[PET-OMat-S (machine-learned potential)] tetragonal Cu2MnSiSe4 (I-42m), B_Si center, substitution level 1/4: substitution energy = 0.91 eV
[TASK] Mo2As3P (P1): computed band gap = 0.00 eV
[MS-PBEl] rhombohedral Ba2LaTaO6 (R-3): computed widest gap near the Fermi level = 3.990 eV, computed gap between filled and empty levels = 3.990 eV
[DFT-PBEsol] orthorhombic CaPb2Te3 (Immm): formation energy = -0.79 eV/atom
[r2SCAN+D3(BJ)] Ca3VN3 (Cmcm), (001) surface, 5.0 Å film: ionization potential = 2.98 eV
[DFT-r2SCAN] monoclinic Si5CGe4 (Cm), In_Si center (site 4 of 5), substitution level 1/20: density of states within about 0.4 eV of the Fermi level = 0.113 states/eV per atom
[DFT-PBEsol] HfZrN2 (Pmmn), (001) surface, 16.3 Å film: work function = 3.46 eV
[DFT-r2SCAN] orthorhombic Ca2Zn3 (Immm): density of states within about 0.2 eV of the Fermi level = 0.542 states/eV per atom
[HSE12] orthorhombic TiSnSb (Fddd), (100)-oriented surface, film thickness 8.2 Å (remark: doubtful: it includes the strain energy of another functional's geometry): surface energy = 1.22 J/m2
[HSE12] orthorhombic Ag5Sn (Cmmm), (100)-oriented surface, film thickness 8.4 Å: work function = 4.24 eV
[DFT-r2SCAN] rhombohedral Ga2Al3N5 (R3m): lattice constant a = 3.126 Å, lattice constant c = 38.30 Å
[DFT-r2SCAN] orthorhombic CuPt7Au (Imm2): density = 19.74 g/cm³, mean distance to the nearest neighbour = 2.710 Å, lattice constant a = 2.778 Å, lattice constant b = 11.83 Å, lattice constant c = 8.322 Å, mean distance from Pt to its 12 nearest neighbours = 2.784 Å
[HLE17] tetragonal Zr2Ti2BiSb (I4mm): density of states within about 0.2 eV of the Fermi level = 0.794 states/eV per atom
[HSE06+D3(BJ)] WSSe (P-6m2), I substituting for S, 1 in 8: computed widest gap near the Fermi level = 0.806 eV, computed gap between filled and empty levels = 0.000 eV [lab value: WSSe (P3m1): optical gap 1.9 eV (film, 1 layer, 0 K, photoluminescence)]
[DFT (LDA)] rhombohedral Ge2Si3C2 (R3m): density of states within about 0.4 eV of the Fermi level = 0.155 states/eV per atom
[DFT-HSE06] Cu2CdSiS4 (Pmn21), Rh substituting for Cd, 1 in 4 (remark: doubtful): computed widest gap near the Fermi level = 0.927 eV [lab value: undoped Cu2CdSiS4 (orthorhombic, Pmn21): band gap 2.45 eV]
[BEEF-vdW] monoclinic In4Se3S2 (C2/m) (remark: doubtful: it includes the strain energy of another functional's geometry): formation energy = -0.47 eV/atom
[sX-LDA] rhombohedral FrLuS2 (R-3m), (11-20)-oriented surface, film thickness 6.0 Å: electron affinity = 2.24 eV
[PET-MAD-S 1.6 (machine-learned potential)] orthorhombic LaRu2GeN (Cmcm): bulk modulus = 154 GPa
[DFT-PBEsol] orthorhombic LaPt (Cmcm), (100)-oriented surface, film thickness 3.9 Å (remark: doubtful: the k-mesh, or the interpolation on it, may be too coarse): density of states within about 0.2 eV of the Fermi level = 0.712 states/eV per atom
[MS-PBEl] triclinic Be4Si4SbNAs6 (P1): formation energy = -0.15 eV/atom
[DFT-HSE06] Ti5CuNi2 (I4/mmm): elastic Debye temperature = 282.7 K
[PET-MAD-S 1.6 (machine-learned potential)] orthorhombic HfZrMoSi2 (Cmmm): volume = 16.8 Å³/atom
[PBEsol0] monoclinic Ba4Bi2O (P2_1/m), neutral V_Bi center (8-fold site), supercell of 28 atoms: net spin moment of the cell = 1 μB